First-principles data

LDA run on wurtzite gallium arsenide [No. 186] finished: volume = 22 Å³ per atom; vs experimental value: GaAs (F-43m): volume 22.59 Å³/atom (diffraction)
PBEsol run on Ga2CO [No. 166] finished: volume = 10 Å³ per atom
PBEsol run on InGa2AlP4 [No. 6], biaxially strained by +0.5% in the (010) plane finished: volume = 22 Å³ per atom
PBEsol run on Fe3NiN [No. 221], at 6 GPa finished: volume = 10 Å³ per atom
MACE-MPA-0 (machine-learned potential) run on Mn3SSe2 [No. 12], biaxially strained by +1.5% in the (010) plane finished: volume = 19 Å³ per atom
SevenNet-0+D3(BJ) (machine-learned potential) run on MnHgSe2 [No. 8], under uniaxial strain of +3% in the [001] direction finished: volume = 27 Å³ per atom
PBEsol run on In3GaAs4 [No. 25], biaxially strained by -1% in the (001) plane finished: volume = 27 Å³ per atom
PBEsol+D3(BJ) run on calcium sulfate (CaSO4) [No. 216], under uniaxial strain of -1% in the [111] direction finished: volume = 25 Å³ per atom; vs experimental value: unstrained CaSO4 (Cmcm): volume 12.63 Å³/atom (diffraction)
PBEsol run on KAg2PS4 [I-42m] finished: volume = 22 Å³ per atom; vs experimental value: volume 22.56 Å³/atom (diffraction)
SevenNet-0 (machine-learned potential) run on MoSiO4 [Cmmm] finished: volume = 10 Å³ per atom
MACE-MPA-0+D3(BJ) (machine-learned potential) run on Cu2CdSnO4 [No. 12], biaxially strained by -1% in the (001) plane finished: volume = 14 Å³ per atom
PBEsol run on Nb6WC2N5 [No. 156], biaxially strained by +1% in the (0001) plane finished: volume = 11 Å³ per atom
PBE run on Nd4Ni3Si [No. 155] finished: volume = 23 Å³ per atom
PBEsol run on cubic cesium lead fluoride finished: volume = 22 Å³ per atom; vs experimental value: volume 21.77 Å³/atom (diffraction)
PBEsol run on Nb3WO8 [No. 71], under uniaxial strain of -0.5% in the [010] direction finished: volume = 11 Å³ per atom
WC run on Au2Ta2P3Cl3 [Amm2] finished: volume = 18 Å³ per atom
MACE-MPA-0+D3(BJ) (machine-learned potential) run on GaB3N2P2 [No. 44], biaxially strained by +1.6% in the (010) plane finished: volume = 14 Å³ per atom
r2SCAN run on ZrV2N3 [No. 139] finished: volume = 10 Å³ per atom
optB88-vdW run on Hg3S2Te [No. 156] finished: volume = 29 Å³ per atom
PBE+D3(BJ) run on In2B2N3P [No. 156] finished: volume = 13 Å³ per atom
PBE run on WVO4 [No. 65], under uniaxial strain of +1% in the [010] direction finished: volume = 11 Å³ per atom
PET-OMat-S (machine-learned potential) run on YScAlN3 [Imm2], -3% biaxial strain in the (010) plane finished: volume = 11 Å³ per atom
MACE-MPA-0 (machine-learned potential) run on Co10NiCu [P3m1] finished: volume = 11 Å³ per atom
MS2 run on Ca2La [No. 227] finished: volume = 44 Å³ per atom
PBEsol run on La2FeAlO6 [No. 123] finished: volume = 11 Å³ per atom
PBE+D3 run on SrAg2Si2 [I4/mmm] finished: volume = 20 Å³ per atom; vs experimental value: volume 20.11 Å³/atom (diffraction)
PBE run on TiWN2 [No. 166], at 3 GPa finished: volume = 10 Å³ per atom
LDA run on MgCd2ZnS4 [No. 156] finished: volume = 22 Å³ per atom
rev-vdW-DF2 run on AlB2N3 [No. 12] finished: volume = 10 Å³ per atom
SevenNet-0 (machine-learned potential) run on TiSn2SiO8 [No. 156] finished: volume = 25 Å³ per atom
PBEsol run on PdNiGe2 [P21/m], +3% biaxial strain in the (001) plane finished: volume = 15 Å³ per atom
BLYP run on Hf3ZrO8 [No. 38], under uniaxial strain of +3% in the [001] direction finished: volume = 12 Å³ per atom